With GFN1-xTB (tight binding), we obtain for dhcp Pd (P63/mmc) (+1% biaxial strain in the (0001) plane) (remark: without LO-TO splitting) a highest Γ-point phonon frequency of 192 cm-1.
Calculations on LaLuTa2S8 (Cm, monoclinic) (constrained to the LaScTa2S8 lattice) with r²SCAN+rVV10 yield a hole conductivity effective mass (directional harmonic mean) of 1.358 m_e.
With LAK, we obtain for ordered Hf0.4Zr0.6S1.4Se0.6 (P3m1, trigonal) ((0001) in-plane biaxial strain of +3%) a theoretical minimum direct energy gap of 1.379 eV.
With PBE, we obtain for NdFe2Ni6Ge3 (C2/c, monoclinic) a V/N of 13 Å^3/atom.
With PET-OMAD-S (machine-learned potential), we obtain for Ge5HfN8 (Pm, monoclinic) a bulk modulus B of 149 GPa.
Calculations on TiVGa5 (Pmc21, orthorhombic) with PBE yield a density of states N(E) averaged over approximately EF ± 0.4 eV of 0.515 states/eV per atom.
With PBE+D3, we obtain for In5P3As2 (I-4m2) a theoretical minimum direct energy gap of 0.211 eV. As measured, In5P3As2 (alloy, F-43m) has a band gap of 0.93 eV (film, 4 K, photoluminescence).
With PBE+D3(BJ), we obtain for TiPtS4 (P3m1, trigonal) a V/N of 19 Å^3/atom.
Calculations on CoNiSi4 (P4/mmm) (at 3 GPa) with PBEsol yield a min. optical phonon freq. at Γ (imag. as negative) of 188.2 cm-1.
With MACE-MPA-0 (machine-learned potential), we obtain for ordered Ta0.125Nb0.875P (Fmm2, orthorhombic) a V/N of 15 Å^3/atom.
Calculations on Mg6SiSnGe (Imm2) (+0.8% biaxial strain in the (010) plane) with PBE yield a cell parameter a of 4.661 Å, a length of lattice vector b of 6.508 Å, a unit-cell parameter c of 13.93 Å, a density ρ of 2.872 g/cm³, an avg. NN distance rNN of 2.796 Å and a shortest Ge–X distance (X in the first shell) of 2.798 Å.
With PET-OMat-S+D3(BJ) (machine-learned potential), we obtain for ordered W0.75Mo0.25SSe (Cm, monoclinic) (+3% [001]/[010] shear strain) an elastic strain energy of 4.183 meV atom⁻¹ and a shear stress component of 2.386 GPa.
With PET-OMat-S (machine-learned potential), we obtain for a sheet of CdZnF4 (+1.2% uniaxial strain along a shortest lattice vector) an elastic strain energy of 0.486 meV atom⁻¹ and a uniaxial stress (tension positive) of 0.403 N/m.
With PBE+D3(BJ), we obtain for ordered MoS1.25Se0.75 (P3m1, trigonal) ((0001) in-plane biaxial strain of -1%) a min. optical phonon freq. at Γ (imag. as negative) of 22.01 cm-1.
Calculations on In2GaP2Bi (P3m1, trigonal) ((0001) in-plane biaxial strain of -0.5%) with r2SCAN yield a cell parameter a of 4.254 Å, a unit-cell parameter c of 10.50 Å, a density ρ of 5.755 g/cm³, an avg. NN distance rNN of 2.517 Å, a shortest In–X distance (X in the first shell) of 2.567 Å and a longest In bond length in the first coordination shell of 2.907 Å.
With PET-MAD-S 1.6 (machine-learned potential), we obtain for ordered In0.5Ga0.5P (P3m1, trigonal) ((0001) in-plane biaxial strain of -2.4%) a min. optical phonon freq. at Γ (imag. as negative) of 64.06 cm-1.
Calculations on NaFeHf2O6 (I-42m) with PBEsol (remark: not the ground state) yield a ΔHf of -2.6 eV atom⁻¹.
With PBEsol, we obtain for InGaNAs (P3m1, trigonal) (under uniaxial strain of +2.4% in the [1-100] direction) a cell parameter a of 3.664 Å, a unit-cell parameter c of 6.572 Å, a density ρ of 6.041 g/cm³, an avg. NN distance rNN of 2.230 Å, a shortest As–X distance (X in the first shell) of 2.511 Å and a longest As bond length in the first coordination shell of 2.552 Å.
Calculations on Cd2MnTe3 (Cm, monoclinic) (under uniaxial strain of +1% in the [010] direction) with PBEsol yield a net magnetic moment μ of 0.0 μB per atom.
With MACE-MPA-0 (machine-learned potential), we obtain for zuktamrurite (iron diphosphide) ((001) in-plane biaxial strain of +3%) an elastic strain energy of 29.64 meV atom⁻¹ and an average in-plane stress (σxx + σyy)/2 (tensile > 0) of 11.99 GPa.
With PBEsol, we obtain for ordered Cd0.125Zn0.875S0.75Te0.25 (P3m1, trigonal) ((11-20) in-plane biaxial strain of +1.5%) a cell parameter a of 3.986 Å, a unit-cell parameter c of 26.36 Å, a density ρ of 4.724 g/cm³, an avg. NN distance rNN of 2.381 Å, a shortest Zn–X distance (X in the first shell) of 2.318 Å and a longest Zn bond length in the first coordination shell of 2.650 Å.
With PBEsol, we obtain for Ge3P4 (P63/m, hexagonal) a ΔHf of 0.2 eV atom⁻¹.
With r2SCAN, we obtain for GeSi5N8 (I-4) (+4.5% biaxial strain in the (100) plane) an elastic strain energy of 47.68 meV atom⁻¹ and an average in-plane stress (σxx + σyy)/2 (tensile > 0) of 17.26 GPa.
With WC, we obtain for AuInSn2 (P-3m1, trigonal) a min. optical phonon freq. at Γ (imag. as negative) of 57.91 cm-1.
With PET-OMat-S (machine-learned potential), we obtain for ordered Ta0.75Nb0.25O2 (P2/m, monoclinic) a bulk modulus B of 236 GPa.
Calculations on MnVN2 (R-3m, rhombohedral) (under uniaxial strain of -2% in the [11-20] direction) with PBE yield a cell parameter a of 2.890 Å, a unit-cell parameter c of 14.52 Å, a density ρ of 6.431 g/cm³, an avg. NN distance rNN of 2.042 Å, a shortest V–X distance (X in the first shell) of 2.054 Å and a longest V bond length in the first coordination shell of 2.073 Å.
Calculations on ordered Cd0.5Zn0.5SnO3 (R3, rhombohedral) with r2SCAN yield a hole conductivity effective mass (directional harmonic mean) of 2.595 m_e.
Calculations on a sheet of P (-1.6% biaxial strain in its plane) with revPBE yield a min. optical phonon freq. at Γ (imag. as negative) of 137.8 cm-1.
With PBEsol, we obtain for PtPdSe4 (P21/c) (-3% biaxial strain in the (010) plane, other dimensions held) an avg. NN distance rNN of 2.411 Å, a shortest Pd–X distance (X in the first shell) of 2.427 Å and a longest Pd bond length in the first coordination shell of 2.434 Å.
Calculations on HfZr2N3 (Cmcm, orthorhombic) with PET-OMAD-S (machine-learned potential) yield a bulk modulus B of 253 GPa.
With GFN1-xTB (tight binding), we obtain for ordered Sn0.2Si0.8C (P3m1, trigonal) a hole conductivity effective mass (directional harmonic mean) of 1.355 m_e.
With PET-OMat-S (machine-learned potential), we obtain for Cu2AlInTe4 (I-4) a single-crystal elastic constant C44 of 27.16 GPa, a Poisson's ratio (Voigt–Reuss–Hill average) of 0.308, a longitudinal sound velocity vl (polycrystalline) of 3.641 km/s, a vt (polycrystal) of 1.917 km/s and an elastic Debye temperature θD of 206.4 K.